Computed values

1. U3Si [I4/mcm]: r2SCAN-L enthalpy of formation -0.25 eV atom⁻¹ [measured: formation enthalpy = -100 kJ/mol (fluorine bomb calorimetry)]
2. anatase HfO$_{2}$: DFT (PBEsol) enthalpy of formation -3.65 eV atom⁻¹ [measured: HfO2 (phase not stated): formation enthalpy = -1145.5 kJ/mol]
3. GeSeTe [P3m1]: rev-vdW-DF2 enthalpy of formation -0.02 eV atom⁻¹
4. Y$_{3}$Ni$_{3}$Zn$_{2}$N$_{2}$ [R$\bar{3}$m]: DFT (PBEsol) enthalpy of formation -0.44 eV atom⁻¹